DFT results

DFT (r2SCAN) run on CoCu (P6_3/mmc) finished: atomic volume = 11 Å³/atom
PET-OMat-S (machine-learned potential) run on LaGe5 (Immm), +0.75% equibiaxial strain in (100) finished: atomic volume = 22 Å³/atom
DFT (PBEsol) run on CuCrSe2 (R3m) finished: atomic volume = 18 Å³/atom [experimental value: volume = 18.89 Å³/atom (diffraction)]
rVV10 run on Bi4O2S2TeSe (Cm) finished: atomic volume = 26 Å³/atom
HISS run on ZnTa2N4 (Fd-3m) finished: atomic volume = 12 Å³/atom
vdW-DF-cx run on MoNb2S6 (R-3) finished: atomic volume = 18 Å³/atom
GFN1-xTB (tight binding) run on SiSn (P-6m2), -1% equibiaxial strain in (0001) finished: atomic volume = 27 Å³/atom
LDA+SOC run on LiLaSTe (P3m1) finished: atomic volume = 28 Å³/atom
r2SCAN+SOC run on BaSi6N8O (Imm2), external pressure of 9 GPa finished: atomic volume = 11 Å³/atom
PET-OMAD-S (machine-learned potential) run on Zr4PtZn (Cmmm) finished: atomic volume = 20 Å³/atom
DFT (LDA) run on L12 VRh3, uniaxial strain ε = +1.2% along [001] finished: atomic volume = 13 Å³/atom [experimental value: unstrained VRh3 (Pm-3m): volume = 13.55 Å³/atom (diffraction)]
DFT (PBEsol) run on gupeiite (triiron silicide), uniaxial strain ε = -3.6% along [110] finished: atomic volume = 10 Å³/atom [experimental value: unstrained Fe3Si (Fm-3m): volume = 11.34 Å³/atom (diffraction)]
DFT (r2SCAN) run on MgCdZn5S7 (R3m) finished: atomic volume = 21 Å³/atom
MACE-MPA-0 (machine-learned potential) run on HfCoPt2 (P4/mmm) finished: atomic volume = 15 Å³/atom
DFT (PBEsol) run on AuCuInGaTe4 (I-4) finished: atomic volume = 30 Å³/atom
hybrid DFT (HSE06) run on manganese copper nitride (P-4m2) finished: atomic volume = 13 Å³/atom
MACE-MPA-0 (machine-learned potential) run on Ni6Te3Se (R3) finished: atomic volume = 17 Å³/atom
DFT (PBEsol) run on Ba2O2Te (C2/m) finished: atomic volume = 25 Å³/atom
DFT (r2SCAN) run on V2In3 (C2/m) finished: atomic volume = 19 Å³/atom
PET-OMat-S (machine-learned potential) run on PtPdCo3Ni (R3m) finished: atomic volume = 13 Å³/atom
MS-B86bl run on La2Ni2Al (Immm) finished: atomic volume = 21 Å³/atom
DFT (PBEsol) run on LiSrSb (P6_3/mmc) finished: atomic volume = 27 Å³/atom [experimental value: LiSrSb (Pnma): volume = 27.29 Å³/atom (diffraction)]
Tersoff (force field) run on Si3C (R3m), external pressure of 2.5 GPa finished: atomic volume = 14 Å³/atom
MACE-MPA-0 (machine-learned potential) run on zirconium germanate (Cmmm), -3% equibiaxial strain in (001) finished: atomic volume = 11 Å³/atom [experimental value: unstrained ZrGeO4 (I41/a): volume = 10.41 Å³/atom (diffraction)]
PET-OMAD-S (machine-learned potential) run on Ta2V2CN (Pm) finished: atomic volume = 12 Å³/atom
DFT (PBEsol) run on CsRbN3I (P42_12) finished: atomic volume = 28 Å³/atom
mBEEF run on MoZnInF6 (P312) finished: atomic volume = 18 Å³/atom
DFT (r2SCAN) run on Sn4SSeTe2 (R3m), external pressure of 3 GPa finished: atomic volume = 27 Å³/atom
PET-MAD-S 1.6 (machine-learned potential) run on Ga3AlP2Sb2 (P3m1) finished: atomic volume = 24 Å³/atom
BEEF-vdW run on zirconium diselenide (R-3m) finished: atomic volume = 29 Å³/atom
rVV10 run on As2Sb2S3Se3 (R3m) finished: atomic volume = 25 Å³/atom
DFT (r2SCAN) run on Cd4HgZnS6 (P3m1) finished: atomic volume = 25 Å³/atom